rutile-type ZrO2, ε_biax = +2.4% in the (001) plane by DFT-PBE → volume 13.5 Å³/atom; vs lab value: unstrained ZrO2 (P21/c): volume 11.72 Å³/atom (diffraction)
AuCu3-type ScIn3, ε_biax = -1% in the (111) plane by PET-OMat-S (machine-learned potential) → volume 23.3 Å³/atom; vs lab value: unstrained ScIn3 (Pm-3m): volume 22.18 Å³/atom (diffraction)
monoclinic In6Se7 (P2_1/m), -1% [100] uniaxial strain by PET-OMAD-S (machine-learned potential) → volume 25.2 Å³/atom; vs lab value: unstrained In6Se7 (P21): volume 25.55 Å³/atom (diffraction)
tetragonal SrNi2Ge2 (I4/mmm) by DFT-PBEsol → volume 17.4 Å³/atom
ZrNiSi2 (Pmn21), -1% biaxial strain in the (001) plane by DFT-PBEsol → volume 13.9 Å³/atom
rhombohedral Pd3In2PCl (R3m), pressurized to 5 GPa by DFT-PBEsol → volume 17.6 Å³/atom
tetragonal WSiC2 (I-42d), ε_biax = -2% in the (001) plane by DFT-PBEsol → volume 11.4 Å³/atom
orthorhombic Au3Bi (Pmmn) by PET-MAD-S 1.6 (machine-learned potential) (remark: doubtful: it relaxed to a cell whose proportions differ from the given one's by over 8%) → volume 21.1 Å³/atom
orthorhombic ZrWSi4 (F222) by DFT (LDA) → volume 14.5 Å³/atom
rhombohedral Ge3Si11 (R3m), +0.5% [0001] uniaxial strain by SevenNet-l3i5 (machine-learned potential) → volume 21.2 Å³/atom
orthorhombic GaAlPAs (Pmm2), -0.8% [010] uniaxial strain by PET-OMAD-S (machine-learned potential) → volume 21.4 Å³/atom
cubic PbHfO3 by DFT (LDA) → volume 13.4 Å³/atom; vs lab value: PbHfO3 (Pbam): volume 14.12 Å³/atom (diffraction)
rhombohedral KNbSe3 (R3m) by DFT (LDA) → volume 25.5 Å³/atom
monoclinic ordered Ge0.25Si0.75O2 (C2/m), ε_biax = +1.5% in the (100) plane by DFT-PBE → volume 8.6 Å³/atom
orthorhombic Cs2Au2Zr2PN3 (Fmm2) by PET-OMAD-S (machine-learned potential) → volume 26.1 Å³/atom
Ti4CoNi3Si4 (Pm) by MS2 → volume 12.8 Å³/atom
orthorhombic TaW (Cmmm), -3% [100] uniaxial strain by RPBE → volume 17.1 Å³/atom
Hg2Zn2Se2TeS (P3m1) by DFT-r2SCAN → volume 26.5 Å³/atom
Ti3Nb2VN6 (Amm2), +3% biaxial strain in the (001) plane by DFT-PBE → volume 10.3 Å³/atom
InS (C2/m) by vdW-DF-cx → volume 22.7 Å³/atom; vs lab value: InS (Pnnm): volume 23.29 Å³/atom (diffraction)
tetragonal Rb3K3Ag2O2 (P4mm) by MACE-MPA-0 (machine-learned potential) → volume 32.9 Å³/atom
monoclinic ordered Si0.375Ge0.625 (Cm), ε_biax = +1% in the (001) plane by PET-OMat-S (machine-learned potential) → volume 22.7 Å³/atom
CuPt-ordered InGaP2 (R3m), +0.75% biaxial strain in the (0001) plane by GFN1-xTB (tight binding) → volume 24.4 Å³/atom
La2NiZnO6 (R-3) by DFT-PBE → volume 11.9 Å³/atom
rock-salt RbI (Fm-3m) by PET-OMat-S (machine-learned potential) → volume 52.6 Å³/atom; vs lab value: volume 49.21 Å³/atom (diffraction)
tetragonal Mn3CuAs2 (P4mm), +2.4% [110] uniaxial strain by PET-OMat-S (machine-learned potential) → volume 14.1 Å³/atom
C1b PtMnSb by MACE-MPA-0 (machine-learned potential) → volume 20.4 Å³/atom; vs lab value: volume 19.81 Å³/atom (diffraction)
TiPtSi (F-43m) by DFT-r2SCAN → volume 16.8 Å³/atom
tetragonal In2AlAs3 (I-4m2) by DFT-PBEsol → volume 26.3 Å³/atom
orthorhombic CoNiGe2 (Pmc2_1), +0.5% [010] uniaxial strain by DFT (LDA) → volume 12.6 Å³/atom
marcasite-type RuAs2 (Pnnm), +1.5% [010] uniaxial strain by SevenNet-0 (machine-learned potential) → volume 17.3 Å³/atom; vs lab value: unstrained RuAs2 (Pnnm): volume 16.61 Å³/atom (diffraction)
tetragonal Ti3TaNb4Ru8 (P4mm), ε_biax = +1% in the (100) plane by DFT-PBE → volume 15.6 Å³/atom